Simulation summary

When hexagonal ZrHfN$_2$ [P-6m2, no. 187] (-1.2% isotropic strain within the (0001) plane) is calculated with PET-MAD-S 1.6 (machine-learned potential) (remark: without LO-TO splitting), the highest phonon wavenumber at q = 0 (without LO–TO splitting) is 659 cm⁻¹.
When trigonal InB$_2$N$_2$P [P3m1, no. 156] is calculated with PET-OMAD-S (machine-learned potential) (remark: without LO-TO splitting), the highest phonon wavenumber at q = 0 (without LO–TO splitting) is 964 cm⁻¹.
When monoclinic Al$_2$GaScN$_4$ [Pm, no. 6] is calculated with GGA-PBE, the shortest Ga–X distance (X in the first shell) is 1.929 Å and the longest center-to-vertex distance in the Ga coordination polyhedron is 1.998 Å.
We ran PET-OMat-S+D3(BJ) (machine-learned potential) on tetragonal cadmium gallate [I-4, no. 82] (under an applied pressure of 4 GPa) and found that its average volume per atom is 14 Å^3/atom.
We ran r²SCAN on tetragonal NbTaC$_2$ [P4/mmm, no. 123] (under an applied pressure of 10 GPa) and found that its DOS near E$_F$ (about ±0.2 eV) is 0.313 states/eV per atom and its mean Fermi speed is 9.184 10⁵ m/s.
When B2 YRh [Pm-3m] (at 2 GPa) is calculated with PW91 (remark: without LO-TO splitting), the highest phonon wavenumber at q = 0 (without LO–TO splitting) is 146 cm⁻¹.
We ran HSE06@PBE on MgCdZnO3 [Cm] (+0.5% biaxial strain in the (001) plane) and found that its theoretical minimum direct band gap is 2.304 eV.
When rhombohedral Sn$_2$SSe [R-3m, no. 166] (-1% isotropic strain within the (10-10) plane) is calculated with TPSS, the energy relative to the unstrained structure is 1.375 meV atom⁻¹ and the average in-plane stress (tensile positive) is -0.840 GPa.
When a sheet of MoSeTe is calculated with HSE06@PBE, the theoretical bandgap is 1.8 eV.
In experiments on La2O3 (Ia-3), the volume is 18.62 Å³/atom (diffraction). We ran PET-MAD-S 1.6+D3(BJ) (machine-learned potential) on A-lanthana and found that its average volume per atom is 16 Å^3/atom.
When MnNiTi2O6 [R3] (+3.38% shear strain between [11-20] and [0001]) is calculated with PBEsol+U, the maximum spin magnetic moment on a single atom is 4.486 μ_B.
We ran rev-vdW-DF2 on hexagonal WSiC$_2$ [P6$_3$mc, no. 186] and found that its DOS near E$_F$ (about ±0.4 eV) is 0.438 states/eV per atom.
We ran r²SCAN on monoclinic Ca$_4$GeN$_4$ [P2$_1$/c, no. 14] ((010)-plane biaxial strain: +3%, cell clamped out of plane) and found that its ⟨d$_{NN}$⟩ is 2.135 Å, its shortest N–X distance (X in the first shell) is 1.900 Å and its longest center-to-vertex distance in the N coordination polyhedron is 1.958 Å.
We ran SevenNet-l3i5 (machine-learned potential) on ScSiGeNbO8 [I-4m2] and found that its formation energy is -2.5 eV/atom.
When NaPt4Sb2 [R-3m] is calculated with GGA-PBE, the formation energy is -0.3 eV/atom.
When monoclinic Ti$_3$NbO$_8$ [Cm, no. 8] is calculated with GGA-PBEsol, the theoretical bandgap is 0.0 eV.